calciotantite (CaTa4O11) by PBE0 => ε(0) 36.5; vs measured: static permittivity = 30 (in the basal plane, LCR meter)
Sr4V2O4(Se2O5)(SeO3)4 [Fdd2] by r2SCAN+rVV10 => formation energy from the elements -1.97 eV atom⁻¹
KOs2O6 [Fd-3m] by PBE => a-axis lattice constant 10.185 angstrom; vs measured: a = 10.101 Å (cubic beta-pyrochlore, X-ray diffraction)
rutile MnF2 [P42/mnm] by HSEsol (remark: in its own antiferromagnetic order) => magnetic moment 0.00 μB per atom